compound; symmetry; observed; method; mean atomic volume [Å³/atom]
rhombohedral Li4Ni2Pt3Ge; R-3m, #166; -; DFT (r2SCAN); 12.0
cubic MnO; Pa-3, #205; MnO (Fm-3m): volume 10.99 Å³/atom (diffraction); r2SCAN+U; 12.0